Computed values

With HSE06@PBE, we obtain for PbSnO₃ (lead metastannate) (#38) a calculated E_gap of 2.18 eV. In the lab, PbSnO3 (Fd-3m) shows a band gap of 2.8 eV (powder, UV-vis diffuse reflectance).
With DFT-PBEsol, we obtain for NbSi5C6 (P3m1) (on the lattice of GeSi5C6) a calculated E_gap of 0.00 eV.
With HSE06@PBE, we obtain for In₂Ga₃AlN₆ (#8) a calculated E_gap of 2.04 eV.
Calculations on ZrWN2 (P4/mmm) with LAK yield a calculated E_gap of 0.00 eV.
Calculations on Cd₂PF (#166) (at 10 GPa) with DFT-PBEsol yield a calculated E_gap of 0.00 eV.
With DFT-PBEsol, we obtain for TiCo (#221) (-1.5% biaxial strain in the (001) plane) a calculated E_gap of 0.00 eV. In experiments on unstrained TiCo (Pm-3m), the band gap is 0 eV (a metal, no gap).
Calculations on GeO₂ (germanium dioxide) (#56) with LAK yield a calculated E_gap of 4.04 eV. Measurements on GeO2 (amorphous) find an optical gap of 5.63 eV.
With DFT-PBE, we obtain for SrGa₂ (strontium digallide) (#191) (-0.8% uniaxial strain along [1-100]) a calculated E_gap of 0.00 eV.
Calculations on SnWO₅ (#107) with B3LYP yield a calculated E_gap of 3.83 eV.
With DFT-PBEsol, we obtain for α-calcium fluoride (-1% biaxial strain in the (001) plane) a calculated E_gap of 7.25 eV. Experiment gives unstrained CaF2 (Fm-3m) a band gap of 11.8 eV (indirect).
With DFT (LDA), we obtain for CeO₂ (ceria) (#136) a calculated E_gap of 1.89 eV. Experiment gives CeO2 (fluorite, Fm-3m) a band gap of 3.23 eV (diffuse reflectance).
Calculations on a sheet of SnS2 with LAK yield a calculated E_gap of 2.34 eV.